Simulation summary

DFT (r2SCAN) predicts that FePS [Fdd2] has a volume of 13 Å³/atom.

r²SCAN+U predicts that rubidium potassium iron fluoride (Rb2KFeF5) [#44] (remark: the magnetic order is undecided) has a magnetic moment of 0.4 μ_B/atom.

DFT (r2SCAN) predicts that BaNiSiP2 [#119] has a ρ of 5.08 g/cm^3, an energy above the lowest-energy combination of other phases of 210 meV per atom, a cohesive energy of 4.25 eV atom⁻¹ and a total DOS at the Fermi energy of 0.39 per eV per atom.

r²SCAN+rVV10 predicts that copper nickel oxide (CuNi4O5) [#63] has a max. atomic moment of 1.57 μ_B, a net magnetization of 0.00 T and a FM stabilisation energy against the most favourable competing order of -98 meV per magnetic atom.

hybrid DFT (HSE06) gives K2Pd3Se4 [Fddd] a computed direct band gap of 1.62 eV.

DFT-PBE predicts that intermetallic YMg2Ni [#63] has a ρ of 3.90 g/cm^3, an energy above the lowest-energy combination of other phases of 1 meV per atom, a cohesive energy of 3.23 eV atom⁻¹ and a total DOS at the Fermi energy of 0.64 per eV per atom.

G0W0 from r²SCAN gives cesium sodium gallium hydride (Cs2NaGaH6) [#225] an offset of the lowest direct bandgap above the fundamental bandgap in one-shot GW before excitonic corrections of 0.47 eV.

DFT (r2SCAN) predicts that copper tin vanadium sulfide (CuSnVS4) [#74] has a volume of 19 Å³/atom.

hybrid DFT (HSE06) predicts that cesium chromium tungsten chloride (CsCrWCl6) [#8] has a formation energy of -1.4 eV atom⁻¹.

r²SCAN+U predicts that orthorhombic perovskite NaVF3 has a volume of 12 Å³/atom.

DFT-PBE predicts that sodium tantalum nitride (NaTa3N5) [#63] has a magnetic moment of 0.0 μ_B/atom.

DFT (r2SCAN) gives manganese iron silicide (MnFeSi) [#62] (no spin) a formation energy of 0.1 eV atom⁻¹.

DFT (r2SCAN) gives potassium yttrium copper telluride (KY2CuTe4) [#63] a volume of 31 Å³/atom.

hybrid DFT (HSE06) predicts that CuB5S4 [#82] has a computed direct band gap of 3.21 eV.

DFT (r2SCAN) predicts that PbFCl-type CaBrF [#129] has a formation energy of -3.3 eV atom⁻¹.

hybrid DFT (HSE06) gives iron vanadium oxide (Fe2VO4) [#12] an Eg (HSE06) of 1.49 eV.

DFT (r2SCAN) predicts that intermetallic NiPd [#166] has a max. atomic moment of 1.07 μ_B, a net magnetization of 0.51 T, an abs(P(EF)) of 71 % and a FM stabilisation energy against the most favourable competing order of 10.5 meV per magnetic atom.

DFT (r2SCAN) gives TcMnP2 [Pmn21] a max. atomic moment of 2.65 μ_B, a net magnetization of 0.51 T, an abs(P(EF)) of 29 % and a FM stabilisation energy against the most favourable competing order of 29 meV per magnetic atom.

DFT (r2SCAN) predicts that PdSe2I [#51] has a volume of 25 Å³/atom.

hybrid DFT (HSE06) predicts that lithium nickel oxide (LiNiO2) [#14] has a computed direct band gap of 2.65 eV and a ρ of 4.88 g/cm^3. Experimentally, LiNiO2 (R-3m) has a band gap of 0.4 eV (powder). Experimentally, LiNiO2 (layered, R-3m) has a density of 4.8 g/cm³ (theoretical (crystallographic) density).

hybrid DFT (HSE06) predicts that CdCl2-type NiI2 [#166] has a computed direct band gap of 2.52 eV. When NiI2 (P-3m1) is measured, the band gap is 1.76 eV (film, 2 layers, 2 K, scanning tunnelling spectroscopy).

DFT (r2SCAN) gives lithium silver oxide (LiAg3O2) [#72] a formation energy of -0.7 eV atom⁻¹.

hybrid DFT (HSE06) gives spinel MnCr2S4 a computed direct band gap of 2.52 eV and a ρ of 3.65 g/cm^3.

G0W0 from r²SCAN predicts that LaAgOSe [#129] has a lowest direct bandgap relative to the fundamental bandgap (one-shot GW from r2SCAN) of 0.00 eV.